[Stillinger-Weber (force field)] Cd4HgSe5 [#186]: average volume per atom = 27.8 Å^3/atom
[DFT (LDA)] TaW3S8 [#8], -1% (100) biaxial strain: average volume per atom = 16.7 Å^3/atom
[DFT-PBE] Au10CdSn [#5]: average volume per atom = 18.8 Å^3/atom
[MACE-MPA-0 (machine-learned potential)] Ga5AlAs5P [#156]: average volume per atom = 23.2 Å^3/atom
[MACE-MPA-0 (machine-learned potential)] TaNb2N3 [Cmcm], Cmcm order with 33% unlike pairs: average volume per atom = 10.9 Å^3/atom
[GFN1-xTB (tight binding)] NbW2Mo3S6Se6 [#189], ε_[0001] = -1.5%, uniaxial: average volume per atom = 17.7 Å^3/atom
[DFT-r2SCAN] HfZrO4 [P4/nbm]: average volume per atom = 11.0 Å^3/atom
[rSCAN] VW2N3 [#187]: average volume per atom = 9.7 Å^3/atom
[SevenNet-0 (machine-learned potential)] CoNi3Si2 [#26]: average volume per atom = 10.9 Å^3/atom
[DFT-PBEsol] PtRu2CoSi4 [Pm]: average volume per atom = 13.2 Å^3/atom
[MACE-MPA-0 (machine-learned potential)] Ga3O4 [#227], ε_[001] = -0.8%, uniaxial: average volume per atom = 11.3 Å^3/atom
[PET-OMat-S (machine-learned potential)] HfNbNi2 [#123]: average volume per atom = 15.3 Å^3/atom
[AM05] Ta2O5 [#65]: average volume per atom = 13.8 Å^3/atom; vs measured: Ta2O5 (Pmmm): volume 12.73 Å³/atom (diffraction)
[MS2] Pb2NbTiO6 [#123]: average volume per atom = 12.8 Å^3/atom
[DFT-PBE] Sc2GaBi3 [#187]: average volume per atom = 28.9 Å^3/atom
[DFT-PBEsol] Sr2TiNbO6 [#87], ε_[100] = +2%, uniaxial: average volume per atom = 12.5 Å^3/atom